[HSEsol] K2MgH4 [Pnma]: volume = 18 Å³ per atom [experiment: K2MgH4 (I4/mmm): volume = 15.82 Å³/atom (diffraction)]
[r2SCAN+rVV10] TcGaAl [P3212]: volume = 14 Å³ per atom
[optB86b-vdW] Ba2La2As3 [R-3m]: volume = 37 Å³ per atom
[r²SCAN] SrB₄N₅H [P2₁/c, No. 14]: volume = 12 Å³ per atom
[r2SCANh] Ga₂Mg₅La₁₀Ge₃O₂₉ [P1, No. 1]: volume = 12 Å³ per atom
[r2SCAN+rVV10] orthorhombic GeSe, spin polarization neglected: volume = 24 Å³ per atom [experiment: GeSe (Pnma): volume = 22.57 Å³/atom (diffraction)]
[r²SCAN] CdAuPd₂ [P4/mmm, No. 123]: volume = 17 Å³ per atom
[HSE] AlCuCs₂Cl₅F [P1̄, No. 2]: volume = 37 Å³ per atom
[r²SCAN] orthorhombic LaBO₃: volume = 12 Å³ per atom [experiment: volume = 12.52 Å³/atom (diffraction)]
[r²SCAN] ZnBa₂N₂ [I4/mmm, No. 139]: volume = 22 Å³ per atom [experiment: volume = 22.51 Å³/atom (diffraction)]
[r²SCAN] ErMgNi [P-62m]: volume = 19 Å³ per atom
[r²SCAN] PdNi₃ [P6₃/mmc, No. 194]: volume = 12 Å³ per atom
[r²SCAN] Zr₂PO₂ [P3̄m1, No. 164]: volume = 14 Å³ per atom
[r²SCAN] Eu₂PrO₃ [P3̄m1, No. 164]: volume = 16 Å³ per atom
[r²SCAN] CoHf₁₅Mg₁₆B₆₄ [P6/mmm, No. 191]: volume = 10 Å³ per atom
[r²SCAN] NbAlO₃ [P6̄2m, No. 189]: volume = 10 Å³ per atom
[r²SCAN] TiZr₂GeO₈ [I4̄2m, No. 121]: volume = 10 Å³ per atom
[HSE06+D3] SnSeS [R3m, No. 160]: volume = 24 Å³ per atom
[r²SCAN] Li2CuGa4 [P4/mmm]: volume = 15 Å³ per atom
[HSE] SbB₃O₆ [R32, No. 155]: volume = 14 Å³ per atom
[r²SCAN] Pd₂NaKP₄ [P1̄, No. 2]: volume = 18 Å³ per atom
[r²SCAN] Be₂Ti₂C₃ [R3̄m, No. 166]: volume = 9 Å³ per atom
[r2SCAN+U] Mn₂Ho₂O₇ pyrochlore: volume = 11 Å³ per atom
[r²SCAN] Rh₆NdSb₄ [P6̄m2, No. 187]: volume = 18 Å³ per atom